Computed values

At the DFT (PBE) level, PdNiGe₂(100) (Pmn2₁, No. 31) (slab thickness = 5.3 Å) shows a mean density of states in a window of roughly ±0.2 eV centred on EF of 0.460 states/eV per atom. According to hybrid DFT (HSE06), a neutral missing tellurium atom (site 1 of 8) in Ge₂BiSb₃Te₈ (P1, No. 1) (supercell size: 28 atoms) has a computed HOMO-LUMO gap of 0.000 eV. According to DFT (PBE), the (010) surface of PdNiGeSi (Pmc21) (17.8 Å film) has a mean density of states in a window of roughly ±0.2 eV centred on EF of 0.403 states/eV per atom. At the DFT (r2SCAN) level, a lead-for-hafnium substitution in HfZr₃TiN₅ (R3m, No. 160) (on 1 of 4 sublattice sites) shows an a-axis lattice constant of 3.229 Å, a cell length c of 39.10 Å, a doped-site bond distance d_avg, averaged over the 6 nearest neighbours of 2.448 Å and a volumetric strain based on volume per atom of 2.532 %. At the DFT (PBE) level, LuTaO₄ (P2/c, No. 13) (remark: doubtful) shows a CBM effective mass of 1.58 mₑ. At the PET-OMat-S (machine-learned potential) level, YAl₃N₄ (Cmmm, No. 65) shows a Voigt–Reuss–Hill shear modulus of 134.3 GPa, a VRH-averaged elastic modulus E of 329.9 GPa, a Poisson's ratio (Hill) of 0.228, a polycrystalline longitudinal sound velocity of 9.066 km s⁻¹, a S-wave velocity of the polycrystalline material of 5.380 km s⁻¹ and a Debye temperature derived from elastic moduli of 820.4 K. At the PBE0@PBE level, Ta₂O₅(010) (Cmmm, No. 65) (slab thickness = 19.7 Å) shows a conduction band minimum below the vacuum level of 3.8 eV. Measurements on Ta2O5 (phase not stated) find an electron affinity of 3.2 eV. At the MS2 level, a palladium-for-nickel substitution (6-fold site) in Hf₄Ni₇Ge₆ (Im3̄m, No. 229) (x_Pd = 14.3%) shows a mean density of states in a window of roughly ±0.4 eV centred on EF of 0.726 states/eV per atom. At the DFT (PBE) level, an indium-for-germanium substitution in GeSi₃C₃Sn (P3m1, No. 156) (on 1 of 4 sublattice sites) (remark: doubtful) shows a substitution energy of 0.8 eV. According to SevenNet-0+D3(BJ) (machine-learned potential), an arsenic-for-sulfur substitution (site 5 of 6) in Sb₄S₃Se₃ (Pm, No. 6) (on 1 of 12 sublattice sites) has a substitution energy of 1.1 eV. According to DFT (PBE), Ca substituting for Na (site 2 of 2) in NaS (Cmcm) (under +1.5% of biaxial strain in the (11-20) plane, 25% Ca) has a computed largest Eg near the Fermi energy of 0.620 eV and a computed HOMO-LUMO gap of 0.000 eV. At the DFT (PBE) level, FeCoNi(112̄0) (P3m1, No. 156) (slab thickness = 6.0 Å) shows a magnetic moment per atom of 1.7 μB/atom. At the r²SCAN+rVV10 level, a sheet of WS2 (P63/mmc) (2 layers) shows a conduction band minimum below the vacuum level of 4.0 eV. Experimentally, WS2 (R3m) has an electron affinity of 3.62 eV (film, 1 layer, inverse photoemission with UPS). At the DFT (PBEsol) level, the (0001) surface of alpha-quartz SiO2 (P3221) (9.1 Å film) shows an average nearest-neighbor distance ⟨dNN⟩ of 1.592 Å, a slab thickness between the outermost nuclei of 8.154 Å and a separation of the closest pair of atoms of 1.520 Å. At the DFT (PBE) level, HfTiO₄ (C2/m, No. 12) shows a ΔHf of -3.2 eV atom⁻¹. Measurements on HfTiO4 (orthorhombic alpha-PbO2 type, disordered, Pbcn) find a formation enthalpy of -2034 kJ/mol (powder, 298 K, oxide-melt solution calorimetry with tabulated oxide enthalpies). At the DFT (r2SCAN) level, BaAg₂TiS₄(010) (I222, No. 23) (slab thickness = 7.0 Å) shows an average nearest-neighbor distance ⟨dNN⟩ of 2.427 Å, a slab thickness between the outermost nuclei of 6.495 Å and a separation of the closest pair of atoms of 2.255 Å.